DFT results

Na4Co3PaO8 (C2/m) by r2SCAN+U => electron mass (along b) 7.3 m_e, electron mass (at 6° from a) 32 m_e
EuZn2Sb2 (P-3m1) by HSE06 => calculated band gap 0.00 eV [expt.: band gap 0.45 eV (295 K)]
Sr3Ga2Al2 (C2/m) by r2SCAN => states at the Fermi level 0.47 per eV per atom
Fe2O(SO4)2 (C2/m) by r2SCAN+U => magnetic moment 0.00 μB/atom
Rb3As2Cl9 (P-3m1) by HSE06 => calculated least direct gap 3.06 eV, calculated band gap with spin-orbit coupling 3.04 eV
C11H14ClN3O2S (P-1) by r2SCAN+rVV10 => electron density of states mass 10 m_e, effective density of conduction states at 300 K 8.2e+20 per cm³, distance to the next conduction band 0.10 eV, hole mass 4.6 m_e, hole density of states mass 4.4 m_e, effective density of valence states at 300 K 2.3e+20 per cm³
KAlWO5 (C2/c) by r2SCAN => electron mass (at 5° from c) 0.72 m_e, electron mass (at 5° from the normal to the bc plane) 5.6 m_e, electron mass (along b) 20 m_e
Ba5Sn2Bi5 (C2/m) by r2SCAN+rVV10 => volume 39.2 Å³/atom
La2Ni3AuSn4 (P-4m2) by r2SCAN => volume 21.2 Å³/atom
C6H16I2N2Pd (C2/c) by r2SCAN+rVV10 => volume 10.7 Å³/atom [expt.: volume 10.84 Å³/atom (100 K, diffraction)]
BaPtSn3 (I4mm) by r2SCAN => mean Bader charge (Ba) 1.27 e, mean Bader charge (Pt) -1.30 e, mean Bader charge (Sn) 0.01 e
HfNTe (Pmmn) by r2SCAN+rVV10 => field gradient Vzz (Hf) 18.0 ×10²¹ V/m², field gradient's asymmetry (Hf) 0.74, quadrupole coupling size (Hf) 1467 MHz, highest NQR line (Hf) 296 MHz, field gradient Vzz (N) 0.78 ×10²¹ V/m², field gradient's asymmetry (N) 0.91
Cs2SeI6 (Fm-3m) by HSE06 => calculated band gap 1.37 eV
Y2CdCl8 (C2/m) by r2SCAN+rVV10 => hole mass (along b) 1.7 m_e, hole mass (at 16° from [101]) 2.3 m_e, hole mass (at 32° from c) 12 m_e
Fr2LiGdI6 (Fm-3m) by r2SCAN+rVV10 => site moments (Gd) 7.00 μB
spinel Y2MgTe4 by r2SCAN+SOC => valence spin splitting 0.00 meV, valence spin splitting coefficient α 0.00 eV Å, conduction spin splitting 0.00 meV, conduction spin splitting coefficient α 0.00 eV Å
KBaCuH4 (P21/m) by r2SCAN => nearest neighbours (Cu–H) 1.61 Å, nearest neighbours (Ba–H) 2.69 Å, nearest neighbours (K–H) 2.83 Å
CaPd2In7 (I4/mmm) by r2SCAN => absorption of a small sphere in water (400 to 700 nm) 14 μm²/μm³, absorption of a small sphere in water (700 to 1350 nm) 3.2 μm²/μm³
Cm2SBr4 (C2/c) by r2SCAN+rVV10 => sizes of spin moments (with spin-orbit coupling, Cm) 6.56 μB
LaPtZn2 (Cmcm) by r2SCAN => reflectance (450 nm) 54 %, reflectance (550 nm) 55 %, reflectance (633 nm) 53 %, reflectance (650 nm) 52 %
CsMnSbSe3 (Cmc21), 121Sb Mössbauer spectrum by r2SCAN+rVV10 => isomer shift against InSb (Sb) -7.39 mm/s, quadrupole coupling (Sb) 1.80 mm/s, field gradient Vzz (Sb) -4.11 ×10²¹ V/m², field gradient's asymmetry (Sb) 0.25
YNp2O6 (P-1) by r2SCAN+U => volume 13.0 Å³/atom
anatase HfO2 (I41/amd) by r2SCAN => electron density of states mass 0.76 m_e, effective density of conduction states at 300 K 1.7e+19 per cm³, distance to the next conduction band 0.96 eV, hole mass 1.7 m_e, hole density of states mass 3.9 m_e, effective density of valence states at 300 K 2e+20 per cm³
PbEuF7 (P21) by r2SCAN => electron mass (along b) 22 m_e